## TaNO (space group C2/m), +2.4% biaxial strain in the (100) plane
DFT (r2SCAN) results
average volume per atom: 13.8 Å^3/atom
experiment: unstrained TaNO (C2/m): volume = 13.51 Å³/atom (diffraction)

## Na2Ag3Br5 (space group C2/m)
GAM results
average volume per atom: 28.0 Å^3/atom

## SnPb3Te4 (space group Pm-3m)
DFT (LDA) results
average volume per atom: 31.8 Å^3/atom

## NiPt5Fe2 (space group I4/mmm), (001)-plane biaxial strain: -1.2%
DFT (r2SCAN) results
average volume per atom: 14.0 Å^3/atom

## NbNi2Si2 (space group I4/mmm)
r2SCAN+rVV10 results
average volume per atom: 12.7 Å^3/atom

## Ba2AuAgAs2 (space group Amm2)
DFT (r2SCAN) results
average volume per atom: 27.7 Å^3/atom

## In3Ga2Al2As7 (space group I-4m2)
vdW-DF3-opt1 results
average volume per atom: 25.2 Å^3/atom

## L12 PtPd3
DFT (r2SCAN) results
average volume per atom: 15.0 Å^3/atom

## Al5P2As3 (space group R3m)
r2SCAN+rVV10 results
average volume per atom: 21.8 Å^3/atom

## GaAlN2 (space group R3m)
DFT (PBEsol) results
average volume per atom: 10.9 Å^3/atom

## Pt4Pd (space group R-3m)
r2SCAN+D3(BJ)-ATM results
average volume per atom: 15.1 Å^3/atom

## TlSe-type InGaSe2 (space group I4/mcm)
DFT (r2SCAN) results
average volume per atom: 26.1 Å^3/atom